First-principles data

compound & space group & case & experimental value & functional & remark & result \\
\hline
Zr₈W & No. 139 & - & - & r2SCAN meta-GGA & - & density of states within about 0.2 eV of the Fermi level 1.531 states/eV per atom \\
Pd₄Cd₃ & No. 148 & in the unit cell of Pd₄In₃ & - & PET-OMAD-S (machine-learned potential) & - & elastic constant C11 184.8 GPa; elastic constant C12 95.13 GPa; elastic constant C13 68.41 GPa; elastic constant C33 218.7 GPa; elastic constant C44 16.16 GPa \\
C₁₂H₁₄Cl₄N₄O₂Pt & No. 2 & at a pressure of 3 GPa & C12H14Cl4N4O2Pt (P-1) at ambient pressure: volume = 11.25 Å³/atom (173 K, diffraction) & r2SCAN+D3(BJ) & - & volume 10 Å³/atom \\
Ir4Pt6Ni2CuAu3 & P1 & at 1.5 GPa & - & BEEF-vdW & - & density of states within about 0.4 eV of the Fermi level 1.235 states/eV per atom \\
Zr₄Cr₂IrRh & No. 123 & - & - & r2SCAN meta-GGA & - & density of states within about 0.2 eV of the Fermi level 0.603 states/eV per atom; spin polarisation near the Fermi level -38.30 %; largest spin moment on one atom 2.242 μB \\
C₃H₆CrN₂O₆ & No. 11 & - & - & r2SCAN+rVV10 & doubtful & hole mass (harmonic mean over directions) 5.293 m_e \\
NaAgTa₂N₄ & No. 1 & - & - & HSE06 hybrid DFT & - & calculated smallest direct gap 2.977 eV \\
Pt₃NiGe₄ & No. 6 & - & - & DFT (PBEsol) & without LO-TO splitting & highest zone-center phonon frequency 271 cm-1 \\
Ac₂OH₄ & No. 166 & - & - & DFT (PBEsol) & - & hole mass (harmonic mean over directions) 0.580 m_e; shear modulus (Hill average) 33.90 GPa; Young's modulus (Hill average) 89.49 GPa; elastic constant C11 162.1 GPa; elastic constant C12 86.10 GPa \\
ZrTaSiSn & No. 156 & - & - & PET-MAD-S 1.6 (machine-learned potential) & - & bulk modulus 121 GPa \\
Ag3LaGa2O6 & C2/m & - & - & HSE06 hybrid DFT & - & calculated band gap 2.3 eV \\
ZrCoGe & No. 62 & under biaxial strain of +0.5% in the (001) plane & - & MACE-MPA-0 (machine-learned potential) & - & volume 16 Å³/atom \\
Fe2Pt2Ni3 & Cmmm & +1% uniaxial strain along [100] & - & PET-OMat-S (machine-learned potential) & - & volume 12 Å³/atom \\
ZnGa₂SSe₃ & No. 1 & - & - & mBJ & - & hole mass (harmonic mean over directions) 0.521 m_e \\
1T-TiSe₂ & No. 164 & P = 4 GPa, initial space group P3̄c1 & TiSe2 (1T, normal state (1x1x1), P-3m1) at ambient pressure: band gap = 0.08 eV (300 K, ARPES) & rev-vdW-DF2 & - & calculated band gap 0.0 eV \\
PuAl3 & Pm-3m & +4.5% biaxial strain in the (001) plane & - & DFT-LDA & - & volume 19 Å³/atom \\
Ni₂GeSi & No. 11 & - & - & WC & - & volume 13 Å³/atom \\
In₃As₂Sb & No. 164 & uniaxial strain ∥ [0001]: -2.4% & - & r2SCAN meta-GGA & - & mean transverse strain 0.849 % \\
NiZrGeAs & No. 129 & at a pressure of 8 GPa & - & DFT-LDA & doubtful: the average over energy may be far from the value at the Fermi level itself, and can even change the other way & density of states within about 0.2 eV of the Fermi level 0.774 states/eV per atom \\
RbCaSbBr₆ & No. 163 & - & - & DFT (PBEsol) & - & hole mass (harmonic mean over directions) 8.543 m_e; energy relative to the P312 order -0.219 meV/atom \\
RuPtCuAl₆ & No. 99 & - & - & HSE12s & - & calculated band gap 0.0 eV \\
ScTiPbN & No. 164 & P3̄m1 atomic arrangement with 17% mixed pairs & - & r2SCAN meta-GGA & - & volume 16 Å³/atom \\
ilmenite-type MgGeO3 & R-3 & +1% uniaxial strain along [0001], other dimensions held & unstrained MgGeO3 (Pbca): optical gap = 5.68 eV (polycrystal, 295 K, diffuse reflectance) & DD-r2SCANH & - & calculated smallest direct gap 7.564 eV \\
Fe₂CoPt₂Ni₃ & No. 47 & at a pressure of 4 GPa & - & r2SCAN meta-GGA & - & net magnetic moment 1.4 μB/atom \\